DFT results

ScAlCO (space group R-3m) by DFT-HSE06 → volume 12 Å³ per atom [expt.: volume 11.55 Å³/atom (293 K, diffraction)]
SrCeCu2Ge2 (space group P-3m1) by DFT-r2SCAN → volume 21 Å³ per atom
Ba4Ta2O9 (space group P63/m) by SCAN → volume 18 Å³ per atom [expt.: volume 17.83 Å³/atom (diffraction)]
LaGeSb (space group Cmcm) by DFT-r2SCAN → volume 27 Å³ per atom
LiZnInF6 (space group P321) by r²SCAN+rVV10 → volume 12 Å³ per atom
Mo3Se3Br (space group R-3) by DFT-r2SCAN → volume 23 Å³ per atom
TiV3O9 (space group P21/c) by r²SCAN+U → volume 13 Å³ per atom
WTeO6 (space group P21/c) by r²SCAN+rVV10 → volume 12 Å³ per atom
HfNi2Ir (space group P4/mmm) by DFT-r2SCAN → volume 14 Å³ per atom
Sc2Ge2O7 (space group P21/c) by r²SCAN+rVV10 → volume 12 Å³ per atom
NaSCN (space group Pnma) by DFT-r2SCAN → volume 19 Å³ per atom [expt.: volume 19.36 Å³/atom (diffraction)]
sudburyite (PdSb) (space group P63/mmc) by DFT-r2SCAN → volume 21 Å³ per atom [expt.: volume 20.10 Å³/atom (diffraction)]